Simulation summary

formula, symmetry, theory, result, observed
LaCuGa3, No. 107, r2SCAN meta-GGA, volume 19 Å³/atom, "volume 19.17 Å³/atom (293 K, diffraction)"
−1.5%-strained stack of SrIrO3 on BaZrO3 with the BaZrO3 terminated by an AO plane, -, PBEsol slabs in finite fields, dead layer 0.349 Å of SiO₂; capacitor's equivalent oxide thickness 1.74 Å, -